First-principles data

Formula, Space group, System, Method, Remark, Highest phonon wavenumber at q = 0 (without LO–TO splitting) [cm^-1], measured
Sc2HfSnC, No. 123, -, PET-OMAD-S (machine-learned potential), without LO-TO splitting, 576, -
hexagonal diamond Si, -, +1% uniaxial strain along [0001], DFT-r2SCAN, without LO-TO splitting, 512, "unstrained Si (4-layer polytype, P63/mmc): highest zone-centre phonon = 516 cm⁻¹ (powder, Raman at room temperature)"
β-V2O5, -, +1.2% biaxial strain in the (001) plane, PET-OMAD-S+D3(BJ) (machine-learned potential), without LO-TO splitting, 1074, "unstrained V2O5 (P21/m): highest zone-centre phonon = 1017 cm⁻¹ (powder, Raman spectroscopy)"
AlB2P2As, No. 44, +0.5% biaxial strain in the (100) plane, DFT-PBEsol, without LO-TO splitting, 686, -
Bi4SeTe5, R-3m, -1.6% uniaxial strain along [1-100], rVV10, without LO-TO splitting, 141, -
Mg4TeSe3, No. 221, -2% biaxial strain in the (111) plane, PBEsol+D3(BJ)-ATM, without LO-TO splitting, 310, -
HgBr3, No. 5, -, DFT-PBEsol, without LO-TO splitting, 191, -
Sc7In, No. 225, -, PET-OMAD-S (machine-learned potential), without LO-TO splitting, 215, -